Calculated properties

Within PBE, Cd₂SnSe₂Te [P3m1] is found to have a volume of 26.6 Å³ per atom.
lead metaantimonate [R3̄m] (at 3 GPa) was studied in r2SCAN, where its volume equals 12.6 Å³ per atom. Measurements on PbSb2O6 (P-31m) at ambient pressure find a volume of 14.54 Å³/atom (diffraction).
bct tin [I4/mmm] (started as Immm) was studied in GFN1-xTB (tight binding), where its volume equals 19.8 Å³ per atom. When it is measured, the volume is 29.51 Å³/atom (diffraction).
Within PW91, ordered PbS₀.₇₅Se₀.₂₅ [R3̄m] is found to have a volume of 28.1 Å³ per atom.
Within MACE-MPA-0 (machine-learned potential), Ba₃Ti₂SnO₉ [Pmm2] is found to have a volume of 13.8 Å³ per atom.
InNbS4 [I-4] was studied in MACE-MPA-0 (machine-learned potential), where its volume equals 29.4 Å³ per atom.
tin(IV) nitride [P6₃/m] (at 20 GPa) was studied in PBEsol+D3(BJ), where its volume equals 14.7 Å³ per atom.
SiSn [P63mc] was studied in r2SCAN, where its volume equals 27.2 Å³ per atom.
Within PBE, PtNiGe [P3m1] is found to have a volume of 14.7 Å³ per atom.
Within PET-MAD-S 1.6 (machine-learned potential), MgZrN₂ [Ima2] is found to have a volume of 17.5 Å³ per atom.
Hg₂Zn₄Se₃Te₃ [P3m1] was studied in PBEsol, where its volume equals 27.2 Å³ per atom.
Within PBEsol, Ta3Al3C5 [P63/mmc] is found to have a volume of 11.0 Å³ per atom.
ZrSiC₂ [P6₃mc] (-1.2% biaxial strain in the (0001) plane) was studied in PET-OMAD-S+D3(BJ) (machine-learned potential), where its volume equals 12.8 Å³ per atom.
Within r2SCAN+rVV10, MoReS2Se2 [P3m1] is found to have a volume of 19.1 Å³ per atom.
TaNb3N4 [P-6m2] (-0.75% biaxial strain in the (0001) plane) was studied in PET-OMAD-S (machine-learned potential), where its volume equals 10.5 Å³ per atom.
Within LAK, Pb₃GeSe₄ [P4/mmm] is found to have a volume of 29.8 Å³ per atom.
rock-salt TmAs [Fm-3m] was studied in PBEsol, where its volume equals 23.3 Å³ per atom. Experimentally, it has a volume of 23.28 Å³/atom (diffraction).
ordered Ta₀.₅Nb₀.₅N [P6̄m2] was studied in PBEsol, where its volume equals 10.7 Å³ per atom.
YNb [Cm] (-3% uniaxial strain along [100]) was studied in MACE-MPA-0 (machine-learned potential) (remark: doubtful: it relaxed to a cell whose proportions differ from the given one's by over 8%), where its volume equals 24.6 Å³ per atom.
fluorite-type stannic oxide [Fm3̄m] was studied in MACE-MPA-0 (machine-learned potential), where its volume equals 11.0 Å³ per atom. As measured, SnO2 (P42/mnm) has a volume of 11.91 Å³/atom (diffraction).
Within r2SCAN, In4AlNAs4 [Cm] is found to have a volume of 23.8 Å³ per atom.
NaPSeTe [P3m1] (at 3 GPa) was studied in MACE-MPA-0 (machine-learned potential), where its volume equals 29.0 Å³ per atom.
bismuth antimonate [Cmmm] (+1.6% biaxial strain in the (001) plane) was studied in rev-vdW-DF2, where its volume equals 14.9 Å³ per atom. When unstrained BiSbO4 (C2/c) is measured, the volume is 12.86 Å³/atom (293 K, diffraction).
ordered BiTe₀.₂₅Se₀.₇₅ [R3̄m] (-1% biaxial strain in the (0001) plane) was studied in PBEsol, where its volume equals 28.1 Å³ per atom.
Within SevenNet-l3i5 (machine-learned potential), anatase titania [I4₁/amd] is found to have a volume of 11.7 Å³ per atom. In the lab, it shows a volume of 11.17 Å³/atom (diffraction).
AlBN2 [P-6m2] (at 1.5 GPa) was studied in PET-MAD-S 1.6+D3(BJ) (machine-learned potential), where its volume equals 12.0 Å³ per atom.
La₃Mn₅SnO₁₄ [P321] was studied in PBE+U, where its volume equals 14.1 Å³ per atom.
B3 magnesia was studied in PBE, where its volume equals 12.3 Å³ per atom. Measurements on MgO (Fm-3m) find a volume of 9.34 Å³/atom (diffraction).
Within r2SCAN, cubic germanium monoselenide (at 0.5 GPa) is found to have a volume of 22.0 Å³ per atom. Measurements on GeSe (Pnma) at ambient pressure find a volume of 22.57 Å³/atom (diffraction).
Within PBEsol, CuAu-I-type GaSb₀.₅As₀.₅ (-0.8% biaxial strain in the (100) plane) is found to have a volume of 25.5 Å³ per atom.
rock-salt zinc(II) selenide was studied in SevenNet-l3i5 (machine-learned potential), where its volume equals 19.4 Å³ per atom. Experiment gives ZnSe (F-43m) a volume of 22.76 Å³/atom (diffraction).
Cd6S2SeTe3 [Cm] (+1% biaxial strain in the (001) plane) was studied in Stillinger-Weber (force field), where its volume equals 30.0 Å³ per atom.